Computed values

crystal & space group & case & functional & remark & result & experiment \\
\hline
BaNbO3 & Pm-3m & at 20 GPa & r²SCAN & - & density of states N(E) averaged over approximately E$_F$ ± 0.2 eV 0.218 states/eV per atom & - \\
In$_2$Ca$_2$O$_5$ & Ima2 & - & SevenNet-l3i5 (machine-learned potential) & - & mean atomic volume 14.7 Å³ per atom & - \\
TiZrN2 & P-6m2 & - & GGA-PBE & - & mean atomic volume 10.9 Å³ per atom & - \\
cadmium(II) bromide & - & two-dimensional crystal, with the lattice vectors of CdCl$_2$ & GGA-PBEsol & - & hole effective mass (harmonic mean over directions) 0.647 m_e & - \\
titanium trisulphide & - & two-dimensional crystal & HSEsol & - & computed E$_g$^dir 1.075 eV & - \\
rock-salt LiCl & Fm-3m & +0.8% uniaxial strain along [001] & GGA-PBEsol & without LO-TO splitting & top zone-centre optical mode 214 cm^-1 & LiCl (Fm-3m): highest zone-centre phonon 201 cm⁻¹ (film, far-infrared transmission) \\
ScSbSeTe$_2$ & P2$_1$/m & - & PET-OMAD-S+D3(BJ) (machine-learned potential) & - & lowest zone-centre optic mode frequency (negative when imaginary) 45.64 cm^-1 & - \\
BaSrZr2O6 & Pmm2 & +3% uniaxial strain along [001] & GGA-PBEsol & - & electron band mass 0.60 m_e & - \\
GaInO3 & R-3c & - & r²SCAN & - & electron band mass 0.18 m_e & - \\
SnMgO$_2$ & P4mm & - & HSE06@PBE & - & computed E$_g$^dir 2.491 eV & - \\
AgYCs$_2$F$_6$ & Fm-3m & under biaxial strain of +4.5% in the (110) plane, other dimensions fixed & r²SCAN & - & energy difference ΔE with respect to the unstrained lattice 20.68 meV atom⁻¹; mean in-plane normal stress in the tension-positive convention 3.302 GPa & - \\
ScInN2 & R-3m & - & GGA-PBEsol & without LO-TO splitting & top zone-centre optical mode 573 cm^-1 & - \\
MoRe$_3$O$_{12}$ & Cmmm & - & GGA-PBEsol & - & density of states N(E) averaged over approximately E$_F$ ± 0.4 eV 0.193 states/eV per atom & - \\
NbNO$_5$ & P4/nmm & - & GGA-PBEsol & - & ε(0) 38.2 & - \\
Ge$_9$C & Cm & - & GGA-PBE & - & mean atomic volume 21.7 Å³ per atom & - \\
AlSc$_3$N$_4$ & Cmmm & - & r²SCAN & - & mean atomic volume 10.7 Å³ per atom & - \\